Simulation summary

* MgTiTeO6 (space group P312): r²SCAN net magnetization 0.00 μB/atom
* W3Mo2O15 (space group Pnma): r²SCAN+rVV10 E_f -2.23 eV/atom
* Ba4LaSbSe4 (space group I4/m, #87): HSE06 calculated E_gap 1.33 eV
* HfS2 (space group P-3m1, #164): HSE06 calculated E_g^dir 2.87 eV
* luzonite-type Ga0.75Al0.25As: a learned potential, on slabs that it relaxed and DFT didn't ⟨γ⟩_Wulff (MLIP-relaxed slabs, not DFT-relaxed) 0.93 J/m2, relative area of the predominant {hkl} family on the equilibrium crystal shape (ECS), from MLIP-optimized slabs without DFT reoptimization 94 %, Wulff shape flatness (MLIP-relaxed slabs, no DFT relaxation) 1, elongation of the Wulff construction from slabs optimized with a machine learning interatomic potential but not with DFT 1, sphericity of the equilibrium crystal shape from slabs relaxed with a machine-learning potential rather than DFT 0.92
* Hf4AgB6Bi (space group P3m1, #156): GGA-PBEsol shear modulus μ 72 GPa, elastic modulus 188 GPa
* AcI3 (10-10) (space group P6_3/m, #176): r²SCAN IP 6.68 eV
* La2Zn2O5 (space group Pnma, #62): r²SCAN mass per unit volume 6.49 g/cc, energy above the lowest-energy combination of other phases 52 meV atom⁻¹, cohesive energy of the solid 5.50 eV/atom
* ThCu4Zn (210) (space group F-43m, #216): r²SCAN E_surf 1.69 J/m2
* Fe2Rh3Zn (space group P-3m1, #164), neutral iron vacancy (V_Fe): r²SCAN change in net magnetic moment per vacancy -4.62 Bohr magnetons
* FeGa (space group R-3m, #166): r²SCAN volume per atom 13.3 Å³ per atom [experimental value: volume 13.33 Å³/atom (diffraction)]
* Hg2Ta2O7 (space group Fd-3m): HSE06 calculated E_g^dir 2.68 eV, calculated fundamental gap including spin–orbit effects 2.00 eV, mass per unit volume 10.12 g/cc, energy above the lowest-energy combination of other phases -16 meV atom⁻¹ [experimental value: band gap 1.8 eV (n-type electrode)]
* NaGdGe38Se8S32 (space group P1): HSE06 calculated E_gap 1.56 eV
* LiCaCuSi (space group Pmmn): r²SCAN mass per unit volume 3.17 g/cc, energy above the lowest-energy combination of other phases 48 meV atom⁻¹, cohesive energy of the solid 3.39 eV/atom, Fermi-level density of states 0.17 per eV per atom
* Al5GeP4 (130) (space group I-4, #82): GGA-PBEsol E_surf 0.80 J/m2
* Hf3Os2Au2 (space group I4/mmm, #139): r²SCAN shear modulus μ 81 GPa, elastic modulus 215 GPa
* CsHgBr2Cl (space group P4/mmm, #123): r²SCAN+rVV10 calculated E_gap 0.00 eV
* Ni3Ru2Al6 (space group P-3m1, #164): r²SCAN mass per unit volume 6.20 g/cc, energy above the lowest-energy combination of other phases 32 meV atom⁻¹, cohesive energy of the solid 5.08 eV/atom, Fermi-level density of states 0.18 per eV per atom
* Sr2NiIr (space group R3m): r²SCAN+rVV10 E_f -0.17 eV/atom
* rock-salt TiC (space group Fm-3m): GGA-PBEsol volume per atom 9.9 Å³ per atom [experimental value: volume 10.13 Å³/atom (diffraction)]
* SrZrTeO6 (space group P312, #149): HSE06 calculated E_g^dir 4.63 eV, calculated fundamental gap including spin–orbit effects 4.55 eV
* IrSiSe (space group P2_1/c, #14): r²SCAN mass per unit volume 9.55 g/cc, cohesive energy of the solid 5.42 eV/atom
* K2PdC2 (space group P-3m1, #164): evGW0 from r²SCAN minimum direct band gap (evGW0) 2.72 eV [experimental value: smallest direct gap 2.55 eV (powder, diffuse reflectance)]
* MgRh2IrGaGe (001) (space group Pnma, #62): r²SCAN (remark: on (001), O next to Mg and Rh, H to Ir) r2SCAN dissociative adsorption energy of H2O (adjacent fragments) -0.93 eV